Calculated properties

* graphite (C) (P6$_3$/mmc), atomically thin sheet, 1 monolayer: DFT (LDA) work function φ 4.71 eV [experiment: C (graphene, P63/mmc): work function 4.34 eV (monolayer, film)]
* (11$\bar{2}$0)-oriented ilmenite-type SnCdO$_3$ surface, 11.0 Å thick film: PET-OMat-S+D3(BJ) (machine-learned potential) surface energy σ 1.35 J/m^2
* MgCdZnO3 (P3m1), (11-20) surface, 4.7 Å film: DFT-PBE ⟨d$_{NN}$⟩ 1.945 angstrom, distance between the top and bottom atomic planes of the slab 3.744 angstrom, shortest interatomic contact 1.817 angstrom
* Sn$_2$KRbO$_3$ (R$\bar{3}$m): WC (remark: doubtful: it includes the strain energy of another functional's geometry) energy of mixing ΔE$_{mix}$ (reference states: K$_2$Sn$_2$O$_3$ and Rb$_2$Sn$_2$O$_3$, both in space group R$\bar{3}$m) 3.263 meV/atom
* ZnCl2 (Pna21): HSE06@PBE calculated energy gap 5.62 eV
* (11$\bar{2}$0)-oriented Al$_4$TiLa surface (P6/mmm), 4.5 Å thick film: DFT-PBE (remark: doubtful: it includes the strain energy of another functional's geometry) surface energy σ 1.18 J/m^2
* BiSbSe$_3$ (R3m): PET-OMat-S+D3(BJ) (machine-learned potential) bulk elastic modulus 39 GPa
* CoFe, (110) film, about 8 Å thick: DFT (LDA) calculated energy gap 0.00 eV
* MoP, (11$\bar{2}$0) slab, around 10 angstroms thick, outermost phosphorus swapped out for carbon: DFT-PBE calculated energy gap 0.00 eV
* NbTaC$_2$ (P3m1), Sn$_{\mathrm{Ta}}$ defect, on 1 of 9 sublattice sites: DFT-PBE DOS within ~0.4 eV of E$_F$ 0.608 states/eV per atom
* (001)-oriented AgTi$_2$ surface (I4/mmm), 12.1 Å thick film: DFT-PBE work function φ 3.90 eV
* (001)-oriented Sn$_2$Cd$_2$Ni$_3$ surface (C2/m), 14.7 Å thick film: DFT-PBE surface energy σ 0.80 J/m^2
* (11$\bar{2}$0)-oriented Hg$_2$PBr surface (R3m), 8.7 Å thick film: PW91 electron affinity 4.14 eV
* (10$\bar{1}$0)-oriented MnCdTe$_2$ surface (P$\bar{3}$m1), 3.7 Å thick film: DFT-PBEsol (remark: not the ground state; doubtful: it includes the strain energy of another functional's geometry) surface energy σ 0.50 J/m^2
* (100)-oriented Ni$_2$YSi$_2$ surface (I4/mmm), 5.9 Å thick film: PET-MAD-S 1.6 (machine-learned potential) surface energy σ 1.91 J/m^2
* MoWTe$_4$ (Pmn2$_1$): optB86b-vdW DOS within ~0.4 eV of E$_F$ 0.336 states/eV per atom
* CdCl$_2$ (R$\bar{3}$m), atomically thin sheet, 3 layers thick: PBE+D3(BJ) energy of cleavage 0.20 J/m^2
* (10$\bar{1}$0)-oriented wurtzite AlP surface (P6$_3$mc), 16.8 Å thick film: AM05 (remark: doubtful: it includes the strain energy of another functional's geometry) surface energy σ 0.79 J/m^2
* Sb$_2$Se$_3$ (Pnma), I$_{\mathrm{Se}}$ defect (2-fold site), on 1 of 24 sublattice sites: revPBE+D3(BJ) (remark: doubtful: it includes the strain energy of another functional's geometry) substitution energy E$_{sub}$ 0.29 eV
* (11$\bar{2}$0)-oriented CaSr$_2$F$_6$ surface (P$\bar{3}$m1), 3.9 Å thick film: HSE06@PBE calculated energy gap 7.90 eV
* MgLu (P-6m2), (11-20) surface, 6.5 Å film: DFT-PBEsol ⟨d$_{NN}$⟩ 3.194 angstrom, distance between the top and bottom atomic planes of the slab 4.962 angstrom, shortest interatomic contact 3.167 angstrom
* rock salt VC, S$_{\mathrm{C}}$ defect, on 1 of 16 sublattice sites: DFT-r2SCAN cell parameter a 4.197 angstrom, ⟨d$_{NN}$⟩ (dopant site, 6-fold coordination) 2.310 angstrom, relative change in volume per atom 3.601 %
* (001)-oriented cubic TiS$_2$ surface, 9.8 Å thick film: DFT-PBEsol electron affinity 5.81 eV
* NbV$_2$BC$_2$ (P3m1): DFT-PBE heat of formation -0.47 eV atom⁻¹